DFT results

DFT (PBE) run on Y-Cr-Pt-Au compound Y6Cr2PtAu9 [R-3] finished: largest spin moment on one atom = 3.560 μB
DFT (PBEsol) run on lithium tantalum niobium oxide (Li2TaNbO6) [R-3], -0.8% biaxial strain in the (0001) plane finished: strain normal to the (0001) plane = 0.589 %
rev-vdW-DF2 run on AsTe [Fm-3m], -1% biaxial strain in the (001) plane (remark: without LO-TO splitting) finished: highest zone-center phonon frequency = 142 cm-1
r2SCAN meta-GGA run on LiCdC12 [P6/mmm] finished: density of states within about 0.4 eV of the Fermi level = 0.125 states/eV per atom
DFT (PBE) run on Cu-Au-In compound Cu2AuIn [F-43m], at 16 GPa finished: theoretical band gap = 0.00 eV
r2SCAN meta-GGA run on potassium lithium bismuth oxide (KLiBi2O6) [R3m], on the lattice of KLiNb2O6 finished: mean distance to the nearest neighbour = 2.137 Å, mean distance from the Bi site to its 3 nearest neighbours = 2.111 Å
SevenNet-l3i5 (machine-learned potential) run on tin ruthenium tantalum oxide (Sn2RuTaO6) [Fm-3m] (remark: without LO-TO splitting) finished: highest zone-center phonon frequency = 815 cm-1
DFT (PBEsol) run on Mo-Ru-Co compound Mo3Ru3Co [R3m], +1.5% biaxial strain in the (0001) plane finished: lattice constant a = 2.740 Å, lattice constant c = 45.58 Å, density = 10.93 g/cm³, mean distance to the nearest neighbour = 2.660 Å, shortest distance from Mo to its first shell of neighbours = 2.622 Å, longest distance from Mo to its first shell of neighbours = 2.760 Å
PBE0 run on titanite-type MnSi2O5, spins ferromagnetic finished: largest spin moment on one atom = 4.146 μB
PET-OMAD-S+D3(BJ) (machine-learned potential) run on Ga4TeSeS2 [P3m1] finished: formation energy = -0.51 eV/atom
HSE06@PBE run on Na4P3Br3 [Imm2] finished: theoretical band gap = 2.43 eV
DFT (PBE) run on indium gallium aluminum antimonide (In2GaAlSb4) [Pmm2] (remark: without LO-TO splitting) finished: highest zone-center phonon frequency = 287 cm-1
DFT (PBEsol) run on vanadium tantalum silicide (VTaSi4) [Amm2] finished: density of states within about 0.2 eV of the Fermi level = 0.561 states/eV per atom
DFT (PBE) run on titanium zirconium molybdenum germanide (Ti2ZrMoGe4) [C2/m] finished: density of states within about 0.2 eV of the Fermi level = 0.539 states/eV per atom
r2SCAN meta-GGA run on Si6Ge5C [Cm], +3.6% shear strain between [001] and [010] finished: mean distance to the nearest neighbour = 2.183 Å, shortest distance from Si to its first shell of neighbours = 1.956 Å, longest distance from Si to its first shell of neighbours = 2.361 Å
DFT (PBE) run on lithium silver oxide (LiAg3O2) [R-3m] finished: bulk modulus = 66 GPa
GLLB-SC run on MgCdHF3 [Cmcm], +1% biaxial strain in the (001) plane finished: hole mass (harmonic mean over directions) = 2.660 m_e
GFN1-xTB (tight binding) run on wurtzite indium monoarsenide [P63mc] (remark: without LO-TO splitting) finished: highest zone-center phonon frequency = 232 cm-1; vs experiment: InAs (P63mc): highest zone-centre phonon = 217.2 cm⁻¹ (nanostructure, 78 K, Raman scattering)
HSE06@PBE run on cubic caesium lead chloride [Pm-3m] finished: theoretical smallest direct gap = 2.768 eV
PBEsol+U run on cubic strontium molybdenum trioxide [Pm-3m] finished: density of states within about 0.2 eV of the Fermi level = 0.355 states/eV per atom
PET-OMat-S (machine-learned potential) run on γ-TiAl [P4/mmm] finished: bulk modulus = 111 GPa; vs experiment: TiAl (γ, P4/mmm): bulk modulus = 111 GPa
rev-vdW-DF2 run on BaPbAsI [Pmm2] finished: lowest optical phonon at the zone centre (negative if imaginary) = -31.66 cm⁻¹
DFT (PBE) run on Li-Ag compound LiAg2 [P-62m], -3.6% uniaxial strain along [1-100], other dimensions held (remark: doubtful: the k-mesh, or the interpolation on it, may be too coarse) finished: density of states within about 0.2 eV of the Fermi level = 0.250 states/eV per atom
PBE+D3(BJ) run on 2H-gallium(III) antimonide, -3% biaxial strain in the (10-10) plane finished: volume = 27.6 Å³/atom